Simulation summary

Within r2SCAN meta-GGA, 2H delafossite AgAlO₂ (sheared by +3.38% between the [112̄0] and [0001] axes) (remark: without LO-TO splitting) is found to have a highest optical phonon frequency at Γ of 806 cm^-1. Measurements on unstrained AgAlO2 (3-layer polytype, R-3m) find a highest zone-centre phonon of 711 cm⁻¹ (powder, Raman).
orthorhombic FrCs₃Br₄ (Cmmm) (-0.75% (010) biaxial strain) was studied in DFT (PBEsol) (remark: without LO-TO splitting), where its highest optical phonon frequency at Γ equals 86 cm^-1.
Cu2ZnSiSSe3 (Cm) (+0.8% biaxial strain in the (001) plane) was studied in PET-OMat-S+D3(BJ) (machine-learned potential) (remark: without LO-TO splitting), where its highest optical phonon frequency at Γ equals 451 cm^-1.
tetragonal Ca₂AuPd (P4/mmm) was studied in BLYP (remark: without LO-TO splitting), where its highest optical phonon frequency at Γ equals 194 cm^-1.
rhombohedral KLuO₂ (R3̄m) was studied in optB88-vdW (remark: without LO-TO splitting), where its highest optical phonon frequency at Γ equals 504 cm^-1.
Within SevenNet-l3i5 (machine-learned potential), rhombohedral ordered Sn₀.₂Ge₀.₈Se₀.₈Te₀.₂ (R3m) (+0.75% (0001) biaxial strain) (remark: without LO-TO splitting) is found to have a highest optical phonon frequency at Γ of 194 cm^-1.
Within DFT (PBEsol), hexagonal RbBaSb (P6₃/mmc) (remark: without LO-TO splitting) is found to have a highest optical phonon frequency at Γ of 103 cm^-1.
trigonal SrInO₆I (P312) was studied in DFT (PBEsol) (remark: without LO-TO splitting), where its highest optical phonon frequency at Γ equals 678 cm^-1.
Within r2SCAN meta-GGA, orthorhombic ordered FrMnBr₀.₅Cl₂.₅ (Amm2) (under uniaxial strain of +0.8% in the [100] direction) (remark: not the ground state; without LO-TO splitting) is found to have a highest optical phonon frequency at Γ of 267 cm^-1.
Within rVV10, rhombohedral GeBi₂Te₄ (R3̄m) (under uniaxial strain of +0.75% in the [11̄00] direction) (remark: without LO-TO splitting) is found to have a highest optical phonon frequency at Γ of 139 cm^-1. In the lab, unstrained GeBi2Te4 (R-3m) shows a highest zone-centre phonon of 159.8 cm⁻¹ (single crystal, 4 K, Raman scattering).
cubic SbRh₃ (Pm3̄m) was studied in HISS (remark: without LO-TO splitting), where its highest optical phonon frequency at Γ equals 256 cm^-1.
Within HSE06 hybrid DFT, Cu6MgAl (Fm-3m) (on the lattice of Pt6MgAl) (remark: without LO-TO splitting) is found to have a highest optical phonon frequency at Γ of 246 cm^-1.